Rb2AgRuF6 (Fm-3m) by MS1 → computed bandgap 0.00 eV
CdAl4Se7 (C2/c) by SevenNet-0+D3(BJ) (machine-learned potential) (remark: without LO-TO splitting) → ω_max(Γ) 397 cm⁻¹
TaCo2 (Fd-3m), -1.5% uniaxial strain along [111] by DFT-PBEsol → volume per atom 12.1 Å³ per atom; vs observed: unstrained TaCo2 (Fd-3m): volume 12.59 Å³/atom (diffraction)
Co2Ni3Pd3 (P2/m), +2% uniaxial strain along [010], other dimensions held by DFT-r2SCAN → average DOS within approximately ±0.2 eV of the Fermi level 0.999 states/eV per atom, spin polarisation of the electronic states near the Fermi level -72.89 %, largest local magnetic moment (spin contribution) 2.059 Bohr magnetons
Rb2NbBr6 (Fm-3m) by AM05 → volume per atom 33.6 Å³ per atom
Sn4SbAs2 (C2) by DFT-HSE06 (remark: doubtful: it includes the strain energy of another functional's geometry) → energy relative to the I-42m ordering 31.73 meV/atom
VNbMoMn (P42/mmc) by DFT-PBEsol → theoretical density 8.731 g/cc, average nearest-neighbor distance 2.631 angstrom, unit-cell parameter a 4.290 angstrom, c lattice constant 6.093 angstrom, average nearest-neighbor distance at the 8-coordinate Nb site 2.631 angstrom
Ni5Ag3 (Cmmm) by HSE12s (remark: doubtful: it relaxed to a cell whose proportions differ from the given one's by over 8%) → volume per atom 14.7 Å³ per atom